First-principles data

| Compound | Symmetry | Case | Functional | Remark | Volume [Å³/atom] | experimental value |
|---|---|---|---|---|---|---|
| TiVSi2 | Pmm2 | - | LDA | - | 13.4 | - |
| lithium orthotantalate | Pmn2_1 | under uniaxial strain of +0.5% in the [001] direction | r²SCAN | - | 11.2 | unstrained Li3TaO4 (C2/c): volume 9.43 Å³/atom (293 K, diffraction) |
| Li4AlTaO6 | Amm2 | under biaxial strain of -1.5% in the (100) plane | PET-MAD-S 1.6 (machine-learned potential) | - | 10.3 | - |
| Mg2SnSe3 | Immm | - | PBEsol | - | 22.6 | - |
| NbSSe | R3m | - | optB88-vdW | - | 21.4 | - |
| NbMoS4 | P-6m2 | under uniaxial strain of -1.5% in the [11-20] direction | rev-vdW-DF2 | - | 18.6 | - |
| Li3MoI6 | Fm-3m | at p = 15 GPa | PBEsol | - | 24.8 | - |
| Na3CuO3 | P4_2/mnm | under biaxial strain of +1.5% in the (110) plane | SevenNet-0 (machine-learned potential) | - | 14.0 | unstrained Na3CuO3 (Cmce): volume 12.85 Å³/atom (diffraction) |
| WNbS2Te2 | P3m1 | - | rev-vdW-DF2 | - | 22.8 | - |
| PbSiAs2 | R3m | - | PBE+D3(BJ) | - | 28.4 | - |
| In3GaTeSe3 | P3m1 | at 0.5 GPa | PBE+D3(BJ) | - | 29.1 | - |
| hexagonal manganese telluride | - | under biaxial strain of -2% in the (0001) plane | SevenNet-l3i5 (machine-learned potential) | doubtful: it relaxed to a cell whose proportions differ from the given one's by over 8% | 22.5 | unstrained MnTe (P63/mmc): volume 24.89 Å³/atom (diffraction) |
| ordered PbS0.5Se0.5 | P4/nmm | - | LDA | - | 26.8 | - |
| sodium disilicate | P4/mmm | under biaxial strain of +0.5% in the (100) plane | PBEsol | - | 9.6 | unstrained Na2Si2O5 (P21/c): volume 13.09 Å³/atom (diffraction) |
| δ′-niobium nitride | - | - | LDA | - | 10.2 | volume 10.55 Å³/atom (diffraction) |
| SrCo2As2 | I4/mmm | - | PBEsol | - | 17.8 | - |
| Cs2AuTiF6 | Fm-3m | at p = 3 GPa | PBEsol | - | 18.3 | - |
| MoSi4C5 | P3m1 | -1.5% uniaxial strain along [0001] | MACE-MPA-0 (machine-learned potential) | - | 10.9 | - |
| iron | I4/mmm | - | MEAM (force field) | doubtful | 11.8 | Fe (Im-3m): volume 11.76 Å³/atom (298 K, diffraction) |
| Al3SbAs2 | P3m1 | - | PBE | - | 25.7 | - |
| VNbSe4 | P-6m2 | under biaxial strain of -0.8% in the (0001) plane | PBE+D3(BJ) | - | 20.0 | - |
| Co2PtPdSi2 | P-4m2 | - | PET-OMAD-S (machine-learned potential) | - | 13.3 | - |
| Ta3SiC4 | P-43m | +3% uniaxial strain along [001] | r²SCAN | - | 13.3 | - |
| orthorhombic dicalcium germanide | - | - | PBEsol | - | 27.0 | Ca2Ge (P63mc): volume 31.39 Å³/atom (diffraction) |